At the PBE+D3(BJ) level, HfSeTe in C2/m shows a mean atomic volume of 26.8 Å3/atom.

Measurements on HfCo2 (Fd-3m) find a volume of 13.68 Å³/atom (diffraction). At the TPSS level, HfCo2 in Fd-3m shows a mean atomic volume of 13.1 Å3/atom.

At the DFT-LDA level, CoNiSi2Ge2 in R3m (superlattice period 2 + 2) shows a mean atomic volume of 13.3 Å3/atom.

According to MACE-MPA-0+D3(BJ) (machine-learned potential), NaLiNb2O6 in R3 has a mean atomic volume of 11.6 Å3/atom.

At the GGA-PBEsol level, LaScAg2O4 in P2/c (superlattice period 2 + 2) shows a mean atomic volume of 16.1 Å3/atom.

At the GGA-PBE level, HfZrCN in P3m1 shows a mean atomic volume of 12.4 Å3/atom.

At the GGA-PBEsol level, Ag2InSn in P2/c (4 + 4 superlattice) shows a mean atomic volume of 20.6 Å3/atom.

According to GGA-PBE, Pb3CdSe4 in R-3m has a mean atomic volume of 28.7 Å3/atom.

According to GGA-PBEsol, InAlSbAs in P3m1 (superlattice period 3 + 3) has a mean atomic volume of 28.6 Å3/atom.

Experiment gives LiTaO3 (R3c) a volume of 10.56 Å³/atom (diffraction). At the SevenNet-0 (machine-learned potential) level, ferroelectric lithium metatantalate in R3c shows a mean atomic volume of 10.9 Å3/atom.

In experiments on Y2O3 (Ia-3), the volume is 14.87 Å³/atom (diffraction). According to PET-MAD-S 1.6 (machine-learned potential), A-type yttrium sesquioxide in P-3m1 has a mean atomic volume of 13.6 Å3/atom.

According to SevenNet-0 (machine-learned potential), InAlPSb in P3m1 has a mean atomic volume of 28.5 Å3/atom.

At the r2SCAN meta-GGA level, TaTiNb2Re4 in P21/m (superlattice period 2 + 2) shows a mean atomic volume of 15.9 Å3/atom.

At the PET-OMat-S (machine-learned potential) level, RuOs in P-6m2 (superlattice period 3 + 3) shows a mean atomic volume of 14.1 Å3/atom.

At the PET-OMat-S+D3(BJ) (machine-learned potential) level, CdZn3SeSTe2 in P3m1 (3 + 3 superlattice) shows a mean atomic volume of 26.0 Å3/atom.

According to MS2, Al2GaP2As in Imm2 has a mean atomic volume of 21.3 Å3/atom.

At the PET-OMAD-S+D3(BJ) (machine-learned potential) level, lead zirconate titanate 50/50 in P4mm (superlattice period 2 + 2) (remark: doubtful: it relaxed to a cell whose proportions differ from the given one's by over 8%) shows a mean atomic volume of 13.1 Å3/atom.

According to PET-OMat-S (machine-learned potential), IrPtNi2GeSi3 in Pm (2 + 2 superlattice) has a mean atomic volume of 13.9 Å3/atom.

According to SevenNet-0 (machine-learned potential), scandium orthotantalate in Cmmm has a mean atomic volume of 12.2 Å3/atom.

According to revPBE, ZrTi in P-6m2 (superlattice period 3 + 3) has a mean atomic volume of 20.8 Å3/atom.

According to DFT-LDA, Hf3Ta3Ti2 in Pmmm (superlattice period 1 + 1) (remark: doubtful) has a mean atomic volume of 17.9 Å3/atom.

According to PET-OMat-S (machine-learned potential), Ti2Ni2SiGe in R3m (superlattice period 1 + 1) has a mean atomic volume of 14.8 Å3/atom.

At the DFT-LDA level, Ge4S4Se3Te in P3m1 shows a mean atomic volume of 20.5 Å3/atom.

When HfN (Fm-3m) is measured, the volume is 11.53 Å³/atom (diffraction). According to PET-MAD-S 1.6 (machine-learned potential), rock-salt hafnium(III) nitride has a mean atomic volume of 11.6 Å3/atom.

At the GGA-PBE level, BST 50/50 in P4/mmm (superlattice period 1 + 1) shows a mean atomic volume of 12.8 Å3/atom.

According to DFT-LDA, In2GaAlAs2P2 in Pmm2 (superlattice period 3 + 3) has a mean atomic volume of 23.5 Å3/atom.

Measurements on TiSe2 (P-3m1) find a volume of 21.60 Å³/atom (diffraction). According to PBE+D3(BJ), 1T-titanium(IV) selenide has a mean atomic volume of 20.5 Å3/atom.

According to r2SCAN+rVV10, WMoSe4 in P-6m2 has a mean atomic volume of 20.7 Å3/atom.

At the r2SCAN+D3(BJ) level, Be2Br3Cl in Cm shows a mean atomic volume of 25.4 Å3/atom.

At the GGA-PBEsol level, TaNbSb4 in P2/m (superlattice period 1 + 1) shows a mean atomic volume of 22.2 Å3/atom.

According to GFN1-xTB (tight binding), Al2InGaP2As2 in P3m1 (superlattice period 3 + 3) has a mean atomic volume of 22.7 Å3/atom.

According to GGA-PBEsol, AlW2 in Fmmm has a mean atomic volume of 15.3 Å3/atom.